First-principles data

rhombohedral indium gallium zinc oxide (InGaZnO₄) in R3m, No. 160; GGA-PBE; a 3.354 angstrom; cell parameter along the c axis 26.10 angstrom; crystallographic density Dx 6.151 g/cm3; mean nearest-neighbour (NN) spacing 2.008 angstrom; vs observed: InGaZnO4 (R-3m): density 6.1 g/cm³ (single crystal, epitaxial film, X-ray reflectivity)
monoclinic Pb₂SeSO₆ in Pm, No. 6, +1% biaxial strain in the (010) plane; GGA-PBEsol; a 4.546 angstrom; b-axis length 5.370 angstrom; cell parameter along the c axis 6.504 angstrom; crystallographic density Dx 6.777 g/cm3; mean nearest-neighbour (NN) spacing 1.811 angstrom; shortest Pb nearest-neighbour distance 2.519 angstrom
trigonal ordered GeS₁.₇₅Se₀.₂₅ in P3m1, No. 156; PBE+D3(BJ); a 3.434 angstrom; cell parameter along the c axis 23.20 angstrom; crystallographic density Dx 4.162 g/cm3; mean nearest-neighbour (NN) spacing 2.431 angstrom; shortest S nearest-neighbour distance 2.420 angstrom; longest S–neighbour distance in the first coordination sphere 2.424 angstrom
TaNbCo6 in P4/mmm; GGA-PBE; a 3.637 angstrom; cell parameter along the c axis 7.274 angstrom; crystallographic density Dx 10.83 g/cm3; mean nearest-neighbour (NN) spacing 2.570 angstrom; shortest Ta nearest-neighbour distance 2.572 angstrom; longest Ta–neighbour distance in the first coordination sphere 2.575 angstrom
monoclinic Pt₂AuAg in C2/m, No. 12; GGA-PBEsol; a 9.518 angstrom; b-axis length 2.787 angstrom; cell parameter along the c axis 4.821 angstrom; crystallographic density Dx 18.31 g/cm3; mean nearest-neighbour (NN) spacing 2.783 angstrom; angle between the a and c axes of the conventional cell 99.76 °
monoclinic ordered Ge₁.₅Si₁.₅N₄ in Pm, No. 6; GGA-PBEsol; a 7.821 angstrom; b-axis length 2.994 angstrom; cell parameter along the c axis 7.828 angstrom; crystallographic density Dx 4.315 g/cm3; mean nearest-neighbour (NN) spacing 1.763 angstrom; angle between the a and c axes of the conventional cell 119.6 °
monoclinic CoPd₃Si₄ in Pm, No. 6, -2.4% biaxial strain in the (001) plane; GGA-PBEsol; a 5.336 angstrom; b-axis length 3.261 angstrom; cell parameter along the c axis 6.160 angstrom; crystallographic density Dx 7.600 g/cm3; mean nearest-neighbour (NN) spacing 2.344 angstrom; shortest Si nearest-neighbour distance 2.290 angstrom
GeSi5N8 in R-3m; GGA-PBEsol; a 5.528 angstrom; cell parameter along the c axis 13.61 angstrom; crystallographic density Dx 4.498 g/cm3; mean nearest-neighbour (NN) spacing 1.817 angstrom; shortest N nearest-neighbour distance 1.778 angstrom; longest N–neighbour distance in the first coordination sphere 1.952 angstrom
RuNiGeSi in P21/m, +3% biaxial strain in the (010) plane; GGA-PBE; a 5.765 angstrom; b-axis length 3.004 angstrom; cell parameter along the c axis 6.546 angstrom; crystallographic density Dx 7.631 g/cm3; mean nearest-neighbour (NN) spacing 2.418 angstrom; shortest Ge nearest-neighbour distance 2.483 angstrom
monoclinic Hf₃SiO₈ in P2/m, No. 10, at 4 GPa; GGA-PBEsol; a 4.619 angstrom; b-axis length 3.104 angstrom; cell parameter along the c axis 9.316 angstrom; crystallographic density Dx 8.602 g/cm3; mean nearest-neighbour (NN) spacing 1.941 angstrom; shortest O nearest-neighbour distance 1.714 angstrom
rhombohedral ZrSn₃S₈ in R3̄m, No. 166, -2% uniaxial strain along [0001]; GGA-PBE; a 7.494 angstrom; cell parameter along the c axis 17.87 angstrom; crystallographic density Dx 4.035 g/cm3; mean nearest-neighbour (NN) spacing 2.594 angstrom; shortest S nearest-neighbour distance 2.589 angstrom; longest S–neighbour distance in the first coordination sphere 2.602 angstrom
monoclinic SbP₄TaO₁₀ in Pc, No. 7; GGA-PBE; a 7.875 angstrom; b-axis length 10.07 angstrom; cell parameter along the c axis 6.765 angstrom; crystallographic density Dx 3.956 g/cm3; mean nearest-neighbour (NN) spacing 1.675 angstrom; angle between the a and c axes of the conventional cell 113.5 °
α-AlF3 in R-3c, at 6 GPa; GGA-PBE; a 4.731 angstrom; cell parameter along the c axis 12.57 angstrom; crystallographic density Dx 3.434 g/cm3; mean nearest-neighbour (NN) spacing 1.808 angstrom; shortest Al nearest-neighbour distance 1.808 angstrom; longest Al–neighbour distance in the first coordination sphere 1.808 angstrom; vs observed: AlF3 (R-3c) at ambient pressure: a = 4.925, c = 12.448 Å (diffraction), density 3.07 g/cm³ (288 to 298 K)
hexagonal PdNi₃In₂ in P6̄m2, No. 187; GGA-PBEsol; a 5.040 angstrom; cell parameter along the c axis 4.307 angstrom; crystallographic density Dx 8.975 g/cm3; mean nearest-neighbour (NN) spacing 2.531 angstrom
tetragonal Sr₂HfSnS₆ in P4/mmm, No. 123, at 2.5 GPa; GGA-PBEsol; a 6.885 angstrom; cell parameter along the c axis 4.896 angstrom; crystallographic density Dx 4.756 g/cm3; mean nearest-neighbour (NN) spacing 2.637 angstrom; mean distance between the sulfur site and the 2 closest atoms 2.439 angstrom
WMoS2Se2 in P-6m2, +0.5% biaxial strain in the (0001) plane; PBE+D3(BJ); a 3.227 angstrom; cell parameter along the c axis 12.43 angstrom; crystallographic density Dx 7.434 g/cm3; mean nearest-neighbour (NN) spacing 2.471 angstrom; shortest S nearest-neighbour distance 2.423 angstrom; longest S–neighbour distance in the first coordination sphere 2.423 angstrom